DFT results

According to HSE06 hybrid DFT, Cu2NaKTe2 [#12] has an average volume per atom of 26.7 Å³ per atom.
According to BEEF-vdW, BeHg4S4Te [#44] has an average volume per atom of 26.4 Å³ per atom.
At the DFT-LDA level, Ni2PdVGe2 [#99] (under 10 GPa pressure) shows an average volume per atom of 12.3 Å³ per atom.
According to r2SCAN meta-GGA, In3Sc2YN6 [#156] has an average volume per atom of 12.5 Å³ per atom.
At the DFT (PBEsol) level, hexagonal diamond tin [#194] shows an average volume per atom of 34.7 Å³ per atom. As measured, Sn (I41/amd) has a volume of 27.05 Å³/atom (diffraction).
According to SevenNet-0 (machine-learned potential), Rh6MoTa [#187] has an average volume per atom of 14.7 Å³ per atom.
According to SevenNet-0+D3(BJ) (machine-learned potential), Cu4SnSiS6 [Cm] has an average volume per atom of 18.3 Å³ per atom.
At the GFN1-xTB (tight binding) level, AlGa4P4As [#44] (+0.8% isotropic strain within the (010) plane) shows an average volume per atom of 22.7 Å³ per atom.
At the SevenNet-l3i5+D3(BJ) (machine-learned potential) level, Ba2BiSbO6 [R-3] shows an average volume per atom of 15.9 Å³ per atom. Experimentally, it has a volume of 15.66 Å³/atom (diffraction).
At the r2SCAN meta-GGA level, Be4Na4AsP3 [#107] (under 3 GPa pressure) shows an average volume per atom of 15.3 Å³ per atom.
At the SOGGA11 level, AlPt2Mo4Nb [#115] shows an average volume per atom of 15.7 Å³ per atom.
According to DFT (PBEsol), In3GaS4Te2 [Cm] has an average volume per atom of 29.6 Å³ per atom.